DFT results

Experiment gives unstrained In2O3 (R-3c) a volume of 12.61 Å³/atom (diffraction). Within r2SCAN+D4, monoclinic indium oxide in C2/m (+1.5% axial strain in the [100] direction) is found to have a volume of 12.2 Å³/atom.